Simulation summary

compound	symmetry	case	functional	V/N [Å^3/atom]	expt.
orthorhombic NbSr	Pbcm	-	DFT-r2SCAN	36.1	-
TaO	R-3m	-	DFT-r2SCAN	14.2	TaO (Fm-3m): volume 10.50 Å³/atom (diffraction)
orthorhombic Ti<sub>7</sub>Si<sub>3</sub>	Cmme	-	DFT-r2SCAN	15.6	-
trigonal Ti<sub>2</sub>Li<sub>3</sub>CsF<sub>12</sub>	P312	-	DFT-r2SCAN	35.5	-
monoclinic AlSbO<sub>3</sub>S	P2<sub>1</sub>/c	-	r2SCAN+rVV10	13.0	-
cubic Mn<sub>7</sub>V<sub>8</sub>LiK<sub>16</sub>H<sub>48</sub>	Fm-3m	-	r2SCAN+rVV10	11.9	-
InGa3N4	Pmn21	-	DFT-r2SCAN	12.3	-
trigonal Sn<sub>2</sub>C	P-3m1	-	DFT-r2SCAN	20.9	-
monoclinic CuSO<sub>4</sub> (copper sulfate)	C2/c	-	r2SCAN+U	11.3	CuSO4 (Pnma): volume 11.27 Å³/atom (100 K, diffraction)
hexagonal CoZrGe	P-62m	-	DFT-r2SCAN	15.7	-
orthorhombic Ni<sub>3</sub>EuSm<sub>4</sub>C	Pmmn	-	DFT-r2SCAN	23.5	-
AuF	C2/m	-	DFT-r2SCAN	17.9	-
Ca2CuIn	I4/mcm	-	DFT-r2SCAN	26.7	-
SrV2O4Se2	P21	-	DFT-r2SCAN	16.7	-
monoclinic BiAg<sub>3</sub>Cl<sub>7</sub>	Cm	-	rev-vdW-DF2	26.6	-
monoclinic ReOsHf<sub>4</sub>Ba<sub>5</sub>KO<sub>18</sub>	P2/m	-	DFT-r2SCAN	13.9	-
TaRu	P2/m	-	revTPSS	15.6	TaRu (P4/mmm): volume 15.37 Å³/atom (diffraction)
DyYbHf	P-3	-	DFT-r2SCAN	29.9	-
monoclinic WNbSrTe<sub>5</sub>	Pm	-	DFT-r2SCAN	30.8	-
monoclinic Ga<sub>8</sub>Si	P2<sub>1</sub>/c	-	DFT-r2SCAN	19.4	-
monoclinic FeY<sub>2</sub>S<sub>5</sub>	P2<sub>1</sub>/c	-	HSE06+D3	19.5	-
orthorhombic GeRu<sub>2</sub>O<sub>5</sub>	Pmn2<sub>1</sub>	-	DFT-r2SCAN	10.3	-
triclinic MnNa<sub>4</sub>O<sub>4</sub>	P-1	-	r2SCAN+U	13.3	-
AgV2O5	C2	-	r2SCAN+U	13.9	-
orthorhombic Pd<sub>5</sub>Si<sub>3</sub>	Pnma	spin-unpolarized	DFT-r2SCAN	14.3	-
tetragonal CaSO<sub>4</sub> (calcium sulfate)	I-4	-	DFT-r2SCAN	12.7	CaSO4 (Cmcm): volume 12.73 Å³/atom (diffraction)
Cu2SeO6	P-1	-	r2SCAN+rVV10	12.5	-
monoclinic GaCdAsO	P2<sub>1</sub>/c	-	r2SCAN+rVV10	18.7	-
hexagonal Cu<sub>4</sub>O	P6<sub>3</sub>/mmc	-	DFT-r2SCAN	10.7	-
orthorhombic Zn<sub>2</sub>Sb<sub>2</sub>O<sub>5</sub>	Pbam	spin-unpolarized	r2SCAN+U+rVV10	14.0	-
rhombohedral Bi₄IrO₉	#167	-	DFT-r2SCAN	13.9	-
SrRu2SiBi2	P4/nmm	-	DFT-r2SCAN	22.3	-